Simulation summary

Crystal & Space group & Case & Method & Remark & Result & lab value \\
\hline
Cd1 O3 V1 & P4mm, tetragonal & - & PBEsol & without LO-TO splitting & maximum zone-center phonon frequency (no LO-TO splitting) 746 cm-1 & - \\
ordered TiSi$_{0.5}$Ge$_{0.5}$ & Pmma, orthorhombic & +2% biaxial strain in the (010) plane & PBEsol & - & volume 17 Å³ per atom & - \\
MnP-type platinum silicide & - & -1.2% biaxial strain in the (001) plane & PBE & - & first-shell Si bond distance (max.) 2.859 Å; relative change in the (001) interplanar spacing 1.181 % & - \\
Ge2 Sb1 V1 & P3m1, trigonal & - & optB88-vdW & doubtful: it includes the strain energy of another functional's geometry & ΔH$_{f}$ 0.3 eV/atom & - \\
PtPdCo2Si4 & Pm & - & PET-OMat-S (machine-learned potential) & - & ΔH$_{f}$ -0.6 eV/atom & - \\
ordered Si$_{0.5}$Ge$_{0.5}$O$_{2}$ & P6$_{3}$mc, hexagonal & - & PBEsol & doubtful & volume 19 Å³ per atom & - \\
Hg2 S3 Zn1 & C2, monoclinic & - & PBE & - & hole conductivity effective mass (directional harmonic mean) 0.817 mₑ & - \\
As2 Au1 Ba1 In1 & P3m1, trigonal & - & HSE06 & - & calculated electronic band gap 0.0 eV & - \\
ordered Sn$_{0.5}$Si$_{0.5}$S$_{2}$ & C2, monoclinic & - & PBEsol+D3 & doubtful: it relaxed to a cell whose proportions differ from the given one's by over 8% & hole conductivity effective mass (directional harmonic mean) 1.216 mₑ & - \\
MnNb2O6 & P42/mnm & -1.6% uniaxial strain along [110] & CHGNet 0.3.0 (machine-learned potential) & - & ΔE vs. the undeformed cell 2.069 meV per atom; uniaxial stress (+ tensile, − compressive) -3.359 GPa & - \\
Al1 Ga1 S3 & R-3, rhombohedral & - & PBEsol & - & bulk modulus K 98 GPa & - \\
Ag2 Al4 Cu3 Ni3 & P3m1, trigonal & - & MACE-MPA-0 (machine-learned potential) & - & ΔH$_{f}$ -0.2 eV/atom & - \\
Mo1 Se4 Sn1 & P-3m1, trigonal & - & rev-vdW-DF2 & - & a-axis length 3.530 Å; c lattice constant 25.30 Å; density 6.454 g cm⁻³; average nearest-neighbor distance ⟨d$_{NN}$⟩ 2.660 Å & - \\
ordered Hf$_{0.5}$Zr$_{0.5}$S$_{2}$ & Pc, monoclinic & - & PBE & - & m$_{e}$* 0.66 mₑ & - \\
double perovskite LiLa$_{2}$RuO$_{6}$ & - & -2.25% biaxial strain in the (010) plane & PW91 & - & total magnetic moment per atom 0.3 μB/atom & - \\
Ga1 In1 Te4 Zn1 & C2, monoclinic & +3% biaxial strain in the (001) plane, other dimensions held & LAK & - & hole conductivity effective mass (directional harmonic mean) 0.277 mₑ & - \\
Cu1 Ni1 & P-6m2, hexagonal & - & r2SCAN & - & Fermi velocity averaged over the Fermi surface 3.676 10⁵ m/s & - \\
S8 Sn3 Zr1 & R-3m, rhombohedral & - & PBE & - & softest optical mode frequency at q = 0 (negative if unstable) -25.55 cm-1 & - \\
Ge1 Pt3 & C2/m, monoclinic & at 3 GPa & PBE & - & volume 16 Å³ per atom & - \\
cubic Li3Bi & Fm-3m & - & HSE06@PBE & - & calculated electronic band gap 0.8 eV & band gap 0.7 eV (thermal gap) \\
tetragonal yttrium oxychloride & - & +4.5% biaxial strain in the (110) plane & PBE & - & softest optical mode frequency at q = 0 (negative if unstable) 36.21 cm-1; mean clamped-ion dielectric constant 4.102; direction-averaged n(0) 2.025 & - \\
Al4 Co2 Ir1 Ni1 & Pmm2, orthorhombic & - & r2SCAN & - & density of states N(E) averaged over approximately E$_{F}$ ± 0.2 eV 0.258 states/eV per atom; spin polarisation of the electronic states near the Fermi level 36.89 %; max. atomic spin moment m$_{s}$ 0.899 Bohr magnetons & - \\
Cd2Zn2S3Se & P3m1 & - & r2SCAN & - & volume 23 Å³ per atom & - \\
rocksalt strontium telluride & Fm-3m, cubic & - & PBEsol & - & Hill shear modulus 21.76 GPa; polycrystalline Young's modulus (Hill) 54.22 GPa; single-crystal elastic constant C11 86.12 GPa; single-crystal elastic constant C12 10.35 GPa; single-crystal elastic constant C44 14.74 GPa & - \\
Mn1 Pd1 & C2/m, monoclinic & - & PET-OMat-S (machine-learned potential) & doubtful: it relaxed to a cell whose proportions differ from the given one's by over 8% & volume 15 Å³ per atom & Mn1 Pd1 (P4/mmm): volume 14.84 Å³/atom (diffraction) \\
Mo1 S2 Se2 W1 & Cm, monoclinic & +3.6% uniaxial strain along [001], other dimensions held & PBE+D3(BJ) & - & hole conductivity effective mass (directional harmonic mean) 0.704 mₑ; ΔE vs. the undeformed cell 14.38 meV per atom; uniaxial stress (+ tensile, − compressive) 6.875 GPa & - \\
C3 Ge2 Si3 Sn2 & R3m, rhombohedral & - & LDA & - & volume 16 Å³ per atom & - \\
MAX-phase Mo$_{2}$GaC & - & - & PBEsol & - & volume 13 Å³ per atom & - \\
matlockite PbFCl & - & -1.5% biaxial strain in the (001) plane & r2SCAN & - & calculated electronic band gap 3.9 eV & unstrained PbFCl (P4/nmm): band gap 5.2 eV (single crystal, reflection spectroscopy) \\
Li1 O6 Pb2 Re1 & Fm-3m, cubic & - & MACE-MPA-0 (machine-learned potential) & - & bulk modulus K 79 GPa & - \\
Ga4P3Sb & Amm2 & +1% uniaxial strain along [100] & PBEsol & - & ΔE vs. the undeformed cell 0.755 meV per atom; uniaxial stress (+ tensile, − compressive) 1.118 GPa & - \\
Fe1 Ni6 Pt1 & Pmm2, orthorhombic & +2% biaxial strain in the (010) plane & EAM (force field) & - & volume 11 Å³ per atom & - \\